DFT-PBE predicts that LuRuB4 (space group P-62m) has a ΔEf of -0.4 eV/atom. HSE06 with spin-orbit coupling predicts that Ba2PbTiO6 (space group Fm-3m) has a theoretical VBM–CBM gap of 3.1 eV. LAK gives KBaMg₃P₃ (space group P4/nmm) a ΔEf of -1.0 eV/atom. AFQMC on cohesion (with the RPA's size correction) predicts that MgO (space group Fm-3m) has an atomisation energy per atom calculated with AFQMC of 5.18 eV/atom and a relative correlation contribution to the cohesive energy of 30 %. In the lab, it shows a cohesive energy of 1000 kJ/mol (enthalpy of atomization). hybrid DFT (HSE06) predicts that 3R-AgInO₂ has a theoretical Eg^dir of 2.52 eV. Measurements on it find a smallest direct gap of 3.0 eV (3-layer polytype, powder, diffuse reflectance). AFQMC on the volume (with the RPA's size correction and r2SCAN+rVV10's curve) gives TiOF₂ (space group P4/mbm) an equilibrium volume V0 from auxiliary-field QMC of 13.36 A^3/atom and an AFQMC bulk modulus of 62 GPa. DFT (r2SCAN) gives CaIn4Cl6 (space group P4/mnc) an ε∞ (r2SCAN) of 5.12. hybrid DFT (HSE06) gives RbBe₂CN₃ (space group Pmma) a theoretical Eg^dir of 2.24 eV. DFT-PBE predicts that Lu₂MnSe₄ spinel has a theoretical density of 6.39 g/cm3, an E_hull (compound itself excluded from the hull) of 16 meV atom⁻¹ and an E_coh per atom of 4.65 eV/atom. r2SCAN+rVV10 predicts that Cs₃FeSe₂I₂ (space group Immm) has a V/N of 44 A^3/atom. DFT-PBE gives LiCrV₂O₆ (space group C2/c) a V/N of 11 A^3/atom. DFT (r2SCAN) predicts that ZrTi₂TaB₆ (space group Amm2) has a magnetic moment of 0.0 Bohr magnetons per atom. DFT (r2SCAN) predicts that LaPtO3 (space group P21/c) has a shear modulus of elasticity of 47 GPa and an elastic modulus (E) of 128 GPa. r2SCAN+rVV10 predicts that CsBiCl₆ (space group Fm3̄m) has a ΔEf of -1.1 eV/atom. DFT-PBE predicts that sinoite (Si₂ON₂) has a theoretical density of 2.73 g/cm3, an E_hull (compound itself excluded from the hull) of -29 meV atom⁻¹ and an E_coh per atom of 6.17 eV/atom. In the lab, Si2ON2 (Cmc21) shows a density of 2.81 g/cm³ (orthorhombic, theoretical density). G0W0 from r2SCAN, before the exciton gives karrooite (MgTi₂O₅) (space group Cmcm) a theoretical G0W0 band gap without excitonic effects of 4.92 eV. DFT (r2SCAN) predicts that ordered Zr₁.₅Ti₀.₅As (space group Pmn2₁) has a ΔEf of -1.1 eV/atom. r2SCAN+U gives GdCrO3 (space group Pnma) a magnetic moment of 0.0 Bohr magnetons per atom. hybrid DFT (HSE06) gives Pb(PF6)F (space group P-1) a theoretical Eg^dir of 7.21 eV. rev-vdW-DF2 gives NaBa₂Pt₃ (space group R3̄m) a ΔEf of -0.6 eV/atom. RPBE against the same mixture predicts that Y₂InAs (space group Cmcm) (compare: mixture) has a RPBE formation energy with respect to the mixture of competing phases of 31 meV atom⁻¹. DFT-PBE predicts that Rh2O3(II)-type Al₂O₃ has a V/N of 9 A^3/atom. Experimentally, Al2O3 (R-3c) has a volume of 8.50 Å³/atom (diffraction). DFT (r2SCAN) predicts that Mg₃VO₄ (space group R3̄m) has a magnetic moment of 0.0 Bohr magnetons per atom. r2SCAN+U gives NaNiGaF₆ (space group R3) a ΔEf of -2.7 eV/atom.